Simulation summary

## InAl3As4 (Amm2)
GFN1-xTB (tight binding) results
volume: 22.0 Å³ per atom

## CoPt (Pm-3m)
EAM (force field) results
volume: 12.4 Å³ per atom
experiment: CoPt (P4/mmm): volume = 13.34 Å³/atom (diffraction)

## Lu4AlNbO10 (Cc), (100)-plane biaxial strain: -3.6%
PBE results
computed band gap: 3.43 eV

## HfTiFe2H2 (Amm2)
MACE-MPA-0 (machine-learned potential) results
formation energy: -0.28 eV per atom

## B2NP (P-6m2)
r²SCAN+D3(BJ) results
remark: without LO-TO splitting
highest zone-center phonon frequency: 1367 cm⁻¹

## NiAs-type AlP, +1% (0001) biaxial strain, out-of-plane dimension fixed
PBEsol results
lowest optical phonon at the zone centre (negative if imaginary): 176.8 cm⁻¹

## Pd4SiGe3 (Pm)
PBE results
density of states within about 0.2 eV of the Fermi level: 0.246 states/eV per atom

## Mo2SSe3 (P3m1)
GW (G0W0 from PBE) results
computed band gap: 1.06 eV

## HfTiN2 (P4/mmm), at 2 GPa
PBE results
density of states within about 0.2 eV of the Fermi level: 0.412 states/eV per atom
mean Fermi velocity: 7.333 10⁵ m/s

## InAlO3 (R3m), on the lattice of GaAlO3
WC results
mean electron effective mass: 0.36 electron masses

## Al4TeSe2S (P3m1)
PBE+D3(BJ) results
mean electron effective mass: 0.47 electron masses

## Ru3Rh2NiAl6 (Immm), +4.5% shear strain between [001] and [100]
PBE results
mean distance to the nearest neighbour: 2.566 Å
shortest distance from Rh to its first shell of neighbours: 2.576 Å
longest distance from Rh to its first shell of neighbours: 2.590 Å